{"formula": "AlCo2Ta", "sg": "P4/mmm", "xc": "r2SCAN", "density of states within about 0.2 eV of the Fermi energy [states/eV per atom]": 0.663, "mean Fermi velocity ⟨v_F⟩ [10⁵ m/s]": 3.970}
{"formula": "Zn3Cd2S3Se2", "sg": "R3m", "case": "on the lattice of Mg2Zn3S3Se2", "xc": "WC", "calculated smallest valence-to-conduction band gap at the same k-point [eV]": 0.937}
{"formula": "TlScRbCsCl6", "sg": "F-43m", "xc": "PBE0", "calculated bandgap [eV]": 5.2}
{"formula": "Cs4ZnPAs", "sg": "R3m", "xc": "revPBE+D3(BJ)", "heat of formation [eV per atom]": -0.3}
{"formula": "Al2PAs", "sg": "R3m", "xc": "PBE", "minimum optical phonon frequency ω_min at the Γ point (imaginary modes negative) [cm-1]": 89.17}
{"formula": "anti-NiAs-type niobium nitride", "observed": "volume 10.55 Å³/atom (diffraction)", "xc": "r2SCAN+rVV10", "remark": "doubtful: the pseudopotential, basis or grid may have caused an error", "average volume per atom [Å³/atom]": 11}
{"formula": "LiLa2ZnIn2", "sg": "P-6m2", "xc": "PBE", "density ρ [g/cm^3]": 6.076, "average nearest-neighbor distance ⟨d_NN⟩ [Å]": 3.040, "cell parameter a [Å]": 4.946, "unit-cell edge length c [Å]": 7.480, "mean La-site bond distance (CN = 14) [Å]": 3.460}
{"formula": "InGaAsSb", "sg": "Pmm2", "case": "at 3 GPa", "xc": "PBE", "calculated bandgap [eV]": 0.0}
{"formula": "GeSiO4", "sg": "Cm", "xc": "PBE", "remark": "doubtful", "harmonic average of the effective mass of holes over crystal directions [mₑ]": 4.356}
{"formula": "Au5Rb", "sg": "P6/mmm", "xc": "r2SCAN", "heat of formation [eV per atom]": -0.2}
{"formula": "IrNi3Si4", "sg": "Pmc21", "xc": "PBEsol", "density of states within about 0.4 eV of the Fermi energy [states/eV per atom]": 0.302}
{"formula": "magnesium silicon nitride", "sg": "P3m1", "observed": "MgSiN2 (Pna21): density 3.12 g/cm³ (X-ray density, X-ray powder diffraction)", "xc": "PBE", "cell parameter a [Å]": 3.108, "unit-cell edge length c [Å]": 5.310, "density ρ [g/cm^3]": 3.005, "average nearest-neighbor distance ⟨d_NN⟩ [Å]": 1.794}
{"formula": "Zr2Hf3C2N3", "sg": "R3m", "case": "+0.8% biaxial strain in the (0001) plane", "xc": "PBE", "cell parameter a [Å]": 3.286, "unit-cell edge length c [Å]": 39.69, "density ρ [g/cm^3]": 10.52, "average nearest-neighbor distance ⟨d_NN⟩ [Å]": 2.291, "minimum distance from N to its nearest neighbors [Å]": 2.260, "longest N bond length in the first coordination shell [Å]": 2.381}
{"formula": "Ga7InPAs7", "sg": "Cm", "case": "+3% biaxial strain in the (001) plane", "xc": "PBE", "energy relative to the unstrained structure [meV/atom]": 15.21, "average in-plane stress (σ_xx + σ_yy)/2 (tensile > 0) [GPa]": 3.329}
{"formula": "Au3In2", "sg": "P-3m1", "case": "+2% biaxial strain in the (0001) plane, other dimensions held", "xc": "PBE+D3", "density of states within about 0.2 eV of the Fermi energy [states/eV per atom]": 0.304}
{"formula": "CdAu2Pt2Ge", "sg": "P-6m2", "case": "at 4.5 GPa", "xc": "PBE", "cell parameter a [Å]": 4.581, "unit-cell edge length c [Å]": 5.571, "density ρ [g/cm^3]": 15.90, "average nearest-neighbor distance ⟨d_NN⟩ [Å]": 2.691, "minimum distance from Cd to its nearest neighbors [Å]": 2.645, "longest Cd bond length in the first coordination shell [Å]": 2.989}
{"formula": "PtPd", "sg": "Pm-3m", "case": "on the lattice of CoPd", "xc": "PBEsol", "calculated bandgap [eV]": 0.0}
{"formula": "W3MoO12", "sg": "P4", "case": "-1% biaxial strain in the (001) plane", "xc": "PBEsol", "strain perpendicular to the (001) plane [%]": 0.311}
{"formula": "calcite-type indium borate", "case": "-3% biaxial strain in the (10-10) plane", "xc": "PET-OMAD-S (machine-learned potential)", "energy relative to the unstrained structure [meV/atom]": 15.22, "average in-plane stress (σ_xx + σ_yy)/2 (tensile > 0) [GPa]": -7.829}
{"formula": "MoVZrSi6", "sg": "P2", "case": "+1.6% biaxial strain in the (001) plane, other dimensions held", "xc": "RPBE", "density of states within about 0.2 eV of the Fermi energy [states/eV per atom]": 0.380}
{"formula": "hafnium diselenide", "case": "2D sheet", "xc": "PBEsol", "ionisation energy [eV]": 5.5}
{"formula": "Mn2Na2AsSb", "sg": "P4mm", "case": "+2.4% uniaxial strain along [110]", "xc": "PBEsol", "largest atomic spin magnetic moment [μB]": 3.479, "energy relative to the unstrained structure [meV/atom]": 2.192, "uniaxial normal stress (compression negative) [GPa]": 1.432}
{"formula": "BiCd2Br", "sg": "P3m1", "xc": "PBE+D3(BJ)", "density of states within about 0.2 eV of the Fermi energy [states/eV per atom]": 0.191, "mean Fermi velocity ⟨v_F⟩ [10⁵ m/s]": 4.400}
{"formula": "β-tin nitride", "sg": "P6_3/m", "case": "-1% uniaxial strain along [0001]", "observed": "unstrained Sn3N4 (γ, spinel, Fd-3m): band gap 1.55 eV", "xc": "LAK", "calculated smallest valence-to-conduction band gap at the same k-point [eV]": 0.847}
{"formula": "MgScSe2I", "sg": "I-4m2", "case": "at 6 GPa", "xc": "LDA", "remark": "without LO-TO splitting", "highest Γ-point phonon frequency [cm-1]": 358}
{"formula": "Ni2CoSi6", "sg": "Immm", "case": "+2% uniaxial strain along [010], other dimensions held", "xc": "r2SCAN+rVV10", "density of states within about 0.2 eV of the Fermi energy [states/eV per atom]": 0.131}
{"formula": "In8P3As2Sb3", "sg": "Pm", "xc": "SevenNet-0 (machine-learned potential)", "remark": "without LO-TO splitting", "highest Γ-point phonon frequency [cm-1]": 284}
{"formula": "Sn2CGe", "sg": "P3m1", "case": "at 8 GPa", "xc": "WC", "density of states within about 0.2 eV of the Fermi energy [states/eV per atom]": 0.239}
{"formula": "Ba2CsAsCl2", "sg": "P-6m2", "case": "+2.25% uniaxial strain along [11-20], other dimensions held", "xc": "HSE06@PBE", "calculated bandgap [eV]": 1.6}
{"formula": "CrZr2N", "sg": "P6_3/mmc", "xc": "RPBE", "remark": "doubtful: it includes the strain energy of another functional's geometry", "heat of formation [eV per atom]": -0.6}
{"formula": "manganese gallium nitride", "sg": "Pm-3m", "xc": "LDA", "heat of formation [eV per atom]": -0.5}
{"formula": "Fe2RbS3", "sg": "Cmcm", "case": "+1.6% uniaxial strain along [100]", "xc": "PBE", "magnetic moment per atom [Bohr magnetons per atom]": 0.2}